When TaPt2 (Immm, orthorhombic) (shear strain of +2.4% between the [100] and [010] directions) is calculated with r2SCAN meta-GGA, the calculated band-gap energy is 0.00 eV.
When wolframite InTaO4 (-0.5% axial strain in the [010] direction) is calculated with HSE06 hybrid DFT, the calculated band-gap energy is 5.32 eV.
Measurements on TaSe2 (R3m) at ambient pressure find a band gap of 0 eV (a metal, no gap). When 3R-TaSe2 (2 GPa) is calculated with HISS, the calculated band-gap energy is 0.00 eV.
When Ni2CuAl (P4/mmm) is calculated with WC, the calculated band-gap energy is 0.00 eV.
Experimentally, unstrained WO3 (P21/c) has a band gap of 2.7 eV. When ReO3-type WO3 ((111)-plane biaxial strain: +1.2%) is calculated with HSE06 hybrid DFT, the calculated band-gap energy is 1.70 eV.
When ZrTe2Cl2 (C2/m) is calculated with rev-vdW-DF2, the calculated band-gap energy is 0.00 eV.
We ran r2SCAN0 on Sr2AlBiO6 (I4/m, tetragonal) and found that its calculated band-gap energy is 3.56 eV.
When LuBiO2I2 (P4mm, tetragonal) is calculated with TASK, the calculated band-gap energy is 3.06 eV.
When Na2CdSnTe4 (I-4) is calculated with DD-r2SCANH, the calculated band-gap energy is 2.46 eV.
We ran HISS on Cu2MgSiSe2Te2 (Fmm2, orthorhombic) and found that its calculated band-gap energy is 1.95 eV.
We ran PBE0 on Mg4STe3 (Cm, monoclinic) ((001)-plane biaxial strain: +2%) and found that its calculated band-gap energy is 3.25 eV.
We ran GW (G₀W₀@PBEsol) on SbOF (Pna2_1, orthorhombic) and found that its calculated band-gap energy is 5.27 eV.
When SeOF2 (Pca2_1, orthorhombic) (2 GPa) is calculated with evGW@r2SCAN, the calculated band-gap energy is 7.31 eV.
We ran r2SCAN+D4 on AuAlS2 (P6_3/mmc, hexagonal) and found that its calculated band-gap energy is 1.93 eV.
We ran HSE06 hybrid DFT on Pt2Ni2GeSi (P4mm, tetragonal) and found that its calculated band-gap energy is 0.00 eV.
When VNbAs2P2 (Cm, monoclinic) is calculated with HSE06 hybrid DFT, the calculated band-gap energy is 0.00 eV.